Calculated properties

Al7Ag2Ca3(10-11) surface in R-3m; r2SCAN meta-GGA; surface energy σ 1.0 J/m^2
HfTi3Si4 in Pm, (110) surface; r2SCAN meta-GGA; surface energy σ 1.9 J/m^2
PdSe2O6 in P2_1/c; r2SCAN+rVV10; ρ_calc 4.96 g/cm^3; energy above the convex hull of competing phases 35 meV/atom; atomization energy per atom 3.68 eV per atom
Li2CaMgAl2N4 in P21, (11-1) surface; r2SCAN meta-GGA; surface energy σ 1.4 J/m^2
TiAlPrBaO6 in P4mm; HSE06 hybrid DFT (remark: 4f levels left out); computed energy band gap 3.2 eV
AgInSi2As4 in I-4, neutral Ag vacancy, Ag-rich; r2SCAN+rVV10; formation energy E_f 0.5 eV
MoSeS in P63mc; HSE06+D3; net magnetization 0.0 μB per atom
PtNdSb in F-43m; r2SCAN meta-GGA; compression modulus 100 GPa
HfCs2O3 in Cmcm; r2SCAN meta-GGA; compression modulus 48 GPa
Mg5Tl3 in P63/mcm; r2SCAN meta-GGA; E_form 0.0 eV per atom
Ta7RhGd8O32 in P1; r2SCAN meta-GGA; E_form -3.3 eV per atom
TaTlF6 in P2/c; r2SCANh; net magnetization 0.0 μB per atom
Na3VO4 (sodium orthovanadate) in I-42m; r2SCAN+U; computed lowest direct bandgap 4.53 eV
Ni3Ca2O8 in R-3m; r2SCAN+U+rVV10; cell volume per atom 11 Å³ per atom
PtWSi4(110) surface in Cmce; r2SCAN meta-GGA; surface energy σ 1.1 J/m^2
BiAgCs2Se3 in P2_13; r2SCAN+rVV10; modulus of elasticity in shear 6 GPa; elastic modulus (E) 16 GPa
TcHfY6Si8O28(01-1) surface in P1; r2SCAN meta-GGA; surface energy σ 1.2 J/m^2
CmSb12As11Te36 in Cm; r2SCAN+rVV10; E_form -0.1 eV per atom
AlIn3P4 in P-43m; HSE06 hybrid DFT; computed lowest direct bandgap 2.02 eV; computed Eg (with SOC) 1.99 eV; vs observed: AlIn3P4 (alloy, P63mc): band gap 2.05 eV (nanostructure, 300 K, cathodoluminescence)
Sn7Cs24As2Te23 in P1; HSEsol; computed Eg (with SOC) 0.68 eV; ρ_calc 4.65 g/cm^3; energy above the convex hull of competing phases 28 meV/atom
Ba5Sc2Nb14O23F2 in I4/mmm; r2SCAN meta-GGA; E_form -2.8 eV per atom
Al2FeRe2Ti in C2/m; r2SCAN, from the Fermi surface; mean intraband plasma frequency 2.92 eV
GaIr3 in P6_3/mmc; r2SCAN meta-GGA; modulus of elasticity in shear 70 GPa; elastic modulus (E) 194 GPa
BiLaO4 in C2/c; HSE06 hybrid DFT; computed lowest direct bandgap 2.48 eV